| formula | space group | case | functional | remark | result | experimental value |
|---|---|---|---|---|---|---|
| PbSnSSe | R-3m | (10-10) surface plane, 3.6 Å film | rSCAN | - | IP 4.81 eV | - |
| hafnium niobium nitride Hf4NbN4 | I4/m | (001) surface plane, 4.5 Å film | HSEsol | - | calculated energy band gap 0.00 eV | - |
| Ni-Ag-Cu-Al compound Ni2AgCuAl6 | P3m1 | neutral Al-site vacancy (next to 1 Ag, 6 Al and 4 Ni), 40-atom cell | SOGGA | - | D(E) averaged from about 0.4 eV below to about 0.4 eV above EF 0.225 states/eV per atom | - |
| InGa7Te3Se5 | P3m1 | P substituting for Se (site 3 of 5), 1 in 15 | LDA | doubtful: it includes the strain energy of another functional's geometry | substitutional energy 1.20 eV | - |
| Sr-Zn compound Sr4Zn | Pm-3m | neutral Zn-site vacancy, 35-atom cell | LDA | - | D(E) averaged from about 0.4 eV below to about 0.4 eV above EF 1.073 states/eV per atom | - |
| molybdenum cobalt silicide Mo2Co3Si4 | Imm2 | - | PBEsol | - | formation enthalpy -0.42 eV per atom | - |
| barium strontium oxide BaSrO2 | P-6m2 | (11-20) surface plane, 7.3 Å film | r2SCAN | - | electron affinity χ 0.69 eV | - |
| Ti-Pd-Al compound Ti3PdAl2 | Cmmm | (100) surface plane, 9.5 Å film | r2SCAN | - | workfunction 4.04 eV | - |
| Ca-Mg-Au-Ga compound Ca2Mg3Au2Ga | Cm | neutral Au-site vacancy (next to 3 Ca, 1 Ga and 5 Mg), 48-atom cell, from the pure elements | PET-OMAD-S (machine-learned potential) | - | formation enthalpy 2.12 eV | - |
| La-Rh-Pt-Sn compound La3RhPt2Sn3 | P-62m | (10-10) surface plane, 19.7 Å film | MS-PBEl | - | workfunction 2.60 eV | - |
| zirconium manganese antimonide Zr10MnSb5 | C2 | - | PBEsol+DMFT | - | largest screened d-shell local moment in the paramagnetic phase 2.554 μB; maximum short-time (τ = 0) d-shell moment 3.062 μB | - |
| V-Os compound VOs | Pm-3m | neutral Os-site vacancy, 32-atom cell, Os-rich | r2SCAN | - | formation enthalpy 0.90 eV | - |
| Pt-Ag-Zn compound PtAg3Zn4 | - | (110)-oriented slab, about 8 Å thick | HSE06 | - | D(E) averaged from about 0.2 eV below to about 0.2 eV above EF 0.291 states/eV per atom | - |
| molybdenum carbide Mo2C | P-31m | (10-10) surface plane, 9.0 Å film | r2SCAN+SOC | - | calculated energy band gap 0.00 eV | bulk MoC0.5 (alloy, β, hexagonal, P63/mmc): band gap 0 eV (a metal, no gap) |
| lanthanum iron aluminum oxide La2FeAlO6 | C2/m | Mn-on-Fe substitution, 1 in 4 | HSE06 | not the ground state | a-axis length 9.385 Å; length of lattice vector b 5.451 Å; unit cell dimension c 5.502 Å; average distance from the dopant site to its 6 nearest neighbors 1.994 Å; change in cell volume per atom -0.085 % | - |
| Sc-Zn compound ScZn2 | P6_3/mmc | neutral Sc-site vacancy, 36-atom cell, Zn-rich | PBEsol | - | formation enthalpy 0.66 eV | - |
| In2AlNP2 | P1 | C substituting for N (next to 4 In), 1 in 4 | r2SCAN | - | a-axis length 3.808 Å; length of lattice vector b 6.812 Å; unit cell dimension c 10.15 Å; average distance from the dopant site to its 4 nearest neighbors 2.209 Å; change in cell volume per atom 0.127 % | - |
| Hf4Mn2Ir4NiPtAl4 | I-42m | - | LDA | - | D(E) averaged from about 0.4 eV below to about 0.4 eV above EF 0.495 states/eV per atom | - |
| Sc-Hf-Au compound ScHfAu4 | - | (010)-oriented slab, about 9 Å thick ({100} on the underlying tetragonal axes), with Ag for the outermost Au | r2SCAN | - | workfunction 3.81 eV | - |
| IrAg2Zn5 | C2/m | neutral Zn-on-Ag antisite, 32-atom cell | PBEsol | - | D(E) averaged from about 0.4 eV below to about 0.4 eV above EF 0.286 states/eV per atom | - |
| U-Au-Al compound UAu2Al2 | Cmme | (110) surface plane, 4.3 Å film | SevenNet-0 (machine-learned potential) | not the ground state | specific surface energy 0.90 J/m^2 | - |
| Al4SeS3Te2 | Cm | - | PET-OMAD-S+D3(BJ) (machine-learned potential) | - | isotropic shear modulus μ (Hill approximation) 21.46 GPa; aggregate Young's modulus Y (VRH) 51.79 GPa; Γ-point frequency of the computational cell's topmost phonon branch 477.4 1/cm; mixing energy relative to Al2Se2Te and Al2S2Te in the I41md structure 0.638 meV/atom; Poisson's ratio (Voigt–Reuss–Hill average) 0.206; longitudinal wave speed cL in a polycrystal 3.955 km/s | - |
| tantalum cobalt boride TaCo2B4 | Immm | (001) surface plane, 12.4 Å film | HSE06 | - | workfunction 5.28 eV | - |
| Ga2Al4As3Sb3 | P3m1 | - | PBEsol | - | calculated energy separation between the highest filled and lowest empty states 0.000 eV | - |
| clinoenstatite-type MgGeO3 | - | Sc-on-Mg substitution (site 2 of 2), 1 in 8 | r2SCAN+rVV10 | - | calculated largest gap near EF 3.170 eV; calculated energy separation between the highest filled and lowest empty states 0.000 eV | undoped MgGeO3 (Pbca): optical gap 5.68 eV (polycrystal, 295 K, diffuse reflectance) |
| W2TiMoTe8 | P-6m2 | neutral Te vacancy (site 4 of 4), 36-atom cell | r2SCAN-L | - | D(E) averaged from about 0.4 eV below to about 0.4 eV above EF 0.153 states/eV per atom | - |
| Ti6Co2NiPd3 | Cmmm | - | HSE12 | - | cell volume per atom 14.0 Å³/atom | - |
| scandium cobalt silicide Sc2CoSi2 | P4/mbm | neutral Sc-site vacancy, 30-atom cell | r2SCAN | - | average nearest-neighbor outward relaxation at the defect site -0.038 Å; largest host-atom relaxation distance 0.190 Å | - |
| Mg3Pt3Al2 | P63/mcm | Sn substituting for Al, 1 in 8 | HSE06 | - | D(E) averaged from about 0.4 eV below to about 0.4 eV above EF 0.301 states/eV per atom | - |
| Nb-Fe-Pd compound NbFe4Pd | F-43m | - | r2SCAN | - | D(E) averaged from about 0.4 eV below to about 0.4 eV above EF 0.705 states/eV per atom; spin polarisation near the Fermi level -44.61 %; largest atomic spin magnetic moment 2.633 μB | - |
| Rh-Co-Ni compound RhCo2Ni | P3m1 | (11-20) surface plane, 3.8 Å film | r2SCAN | - | D(E) averaged from about 0.2 eV below to about 0.2 eV above EF 1.025 states/eV per atom; spin polarisation near the Fermi level -54.64 %; largest atomic spin magnetic moment 2.109 μB | - |
| VPtSe3Te | - | 2D sheet | PBEsol | - | D(E) averaged from about 0.4 eV below to about 0.4 eV above EF 0.437 states/eV per atom; spin polarisation near the Fermi level 35.91 %; largest atomic spin magnetic moment 0.767 μB | - |